crystal, space group, case, method, volume [Å³ per atom], expt.
LaLiS2, No. 59, -, HSE06, 22.1, -
AsO2F, No. 2, -, r2SCAN+D4, 13.3, -
MnPb4Te5, No. 164, -, r2SCAN, 32.9, -
Mn2SbI, No. 99, -, r2SCAN+rVV10, 29.3, -
Tl2IrGd2, No. 224, -, r2SCAN, 28.2, -
SnPt2Sc2, No. 127, -, r2SCAN, 19.0, -
AlCoLu, No. 166, non-spin-polarized, r2SCAN, 16.3, -
ordered TlIn0.5Ga0.5Te2, No. 121, -, r2SCAN, 33.0, -
Mg3Pd, P63/mmc, -, PBE, 19.8, "Mg3Pd (P63cm): volume = 19.39 Å³/atom (293 K, diffraction)"
CrAl2F9, No. 164, -, r2SCAN+U, 12.3, -
Sn4Ir4Sr3, No. 217, -, r2SCAN, 24.3, -
CaLiN, No. 62, -, r2SCAN, 14.1, -
YScO6H6, No. 148, -, r2SCAN+rVV10, 9.3, -
CeLi8C, No. 139, -, r2SCAN, 20.2, -
MgGeP2 (magnesium germanium phosphide), No. 26, -, HSE06, 22.1, -
ordered HgTe0.5Se0.5, No. 160, -, r2SCAN+rVV10, 31.8, -
CoFe2Ta, No. 216, -, r2SCAN, 12.9, -
Bi2RbIF6, No. 12, -, r2SCAN+rVV10, 18.7, -
NaGe2MoO6, No. 15, -, r2SCAN+rVV10, 12.1, -
PtOsAs4, No. 14, non-spin-polarized, r2SCAN, 18.3, -
CuGdLaO4, No. 107, -, r2SCAN, 13.5, -
ErNaTe2, No. 166, -, r2SCAN+rVV10, 30.5, -
Cu3TiZr2, No. 194, -, PBEsol, 15.5, -
CaBeF4, I-42m, -, PBE, 12.2, -